DFT results

rock-salt yttrium monosulfide | DFT-PBEsol | cell volume per atom: 20.3 Å³/atom [experimental value: volume = 20.65 Å³/atom (diffraction)]
AuZn5 (P21/m), -0.75% biaxial strain in the (010) plane | DFT-PBEsol | cell volume per atom: 14.5 Å³/atom
ordered In0.2Ga0.8N (No. 8) | DFT-PBEsol | cell volume per atom: 12.1 Å³/atom
C8H12N4 (P-1), at 2 GPa | HSE06+D3(BJ) | cell volume per atom: 8.2 Å³/atom [experimental value: C8H12N4 (P-1) at ambient pressure: volume = 9.86 Å³/atom (183 K, diffraction)]
intermetallic TiMo (No. 59) | DFT-PBEsol | cell volume per atom: 15.7 Å³/atom
ordered Hf0.5Zr0.5CuGa (No. 164) | r²SCAN+rVV10 | cell volume per atom: 16.1 Å³/atom
CrPt2In (P4/mmm) | DFT-HSE06 | cell volume per atom: 16.3 Å³/atom
rock-salt hafnium nitride | MS2 | cell volume per atom: 11.4 Å³/atom [experimental value: volume = 11.53 Å³/atom (diffraction)]
ZrSn2PtSe8 (P2/m), at 2 GPa | HSE06+D3 | cell volume per atom: 23.9 Å³/atom
HfTi3V8N4 (I4mm) | DFT-PBEsol | cell volume per atom: 11.7 Å³/atom
tantalum titanium oxide (TaTi2O6) (No. 149) | MACE-MPA-0 (machine-learned potential) | cell volume per atom: 11.0 Å³/atom
magnesium copper aluminum sulfide (Mg2CuAlS4) (No. 121) | MACE-MPA-0 (machine-learned potential) | cell volume per atom: 20.9 Å³/atom
intermetallic YCrRh6 (No. 123) | DFT (LDA) | cell volume per atom: 14.1 Å³/atom
CdGa4P4S (No. 160), -0.75% biaxial strain in the (10-10) plane | DFT-PBEsol | cell volume per atom: 20.7 Å³/atom
Pd5AuGe3 (P63/mcm), at 2.5 GPa | PET-OMat-S (machine-learned potential) | cell volume per atom: 15.5 Å³/atom
Li2HgSiS2Se2 (No. 42) | B1WC | cell volume per atom: 21.7 Å³/atom
CdPbBiSb (I212121) | DFT-r2SCAN | cell volume per atom: 38.1 Å³/atom
ReSnTeS2Se (Cm), +1.5% biaxial strain in the (010) plane | DFT-r2SCAN | cell volume per atom: 25.5 Å³/atom
Ti4NbC3N2 (R-3m) | DFT-r2SCAN | cell volume per atom: 10.1 Å³/atom
Ge2Bi2Te5 (No. 8), -0.8% biaxial strain in the (100) plane | DFT-r2SCAN | cell volume per atom: 33.1 Å³/atom
lutetium aluminum hydride (LuAlH6) (No. 166) | SevenNet-l3i5 (machine-learned potential) | cell volume per atom: 8.0 Å³/atom
Cd2Hg2SSe3 (P3m1) | DFT-r2SCAN | cell volume per atom: 28.4 Å³/atom
molybdenum diarsenide (MoAs2) (No. 36), -2% biaxial strain in the (001) plane | PET-OMat-S (machine-learned potential) | cell volume per atom: 16.8 Å³/atom [experimental value: unstrained MoAs2 (C2): volume = 16.77 Å³/atom (diffraction)]
strontium copper selenide (SrCu2Se4) (No. 88) | optPBE-vdW | cell volume per atom: 25.3 Å³/atom
lanthanum copper oxyselenide (LaCuOSe) (No. 129) | DFT-PBEsol | cell volume per atom: 17.4 Å³/atom [experimental value: volume = 18.19 Å³/atom (diffraction)]
pyrochlore Y2Mo2O7, at 10 GPa | DFT-r2SCAN | cell volume per atom: 11.8 Å³/atom [experimental value: Y2Mo2O7 (Fd-3m) at ambient pressure: volume = 12.17 Å³/atom (diffraction)]
cobalt tungsten silicide (Co2WSi3) (No. 115), -0.8% biaxial strain in the (001) plane | DFT-PBEsol | cell volume per atom: 13.2 Å³/atom
NaBaSnNbO6 (F-43m) | DFT-PBEsol | cell volume per atom: 13.2 Å³/atom
ordered Sr0.75Ca0.25O (No. 65) | rigid-ion Morse (force field) | cell volume per atom: 16.1 Å³/atom
InGa5BP7 (No. 160) | GFN1-xTB (tight binding) | cell volume per atom: 21.4 Å³/atom
Hf2ZrNbS8 (P3m1), at 6 GPa | rev-vdW-DF2 | cell volume per atom: 19.1 Å³/atom
tin mercury selenide (SnHgSe2) (No. 156) | rev-vdW-DF2 | cell volume per atom: 31.3 Å³/atom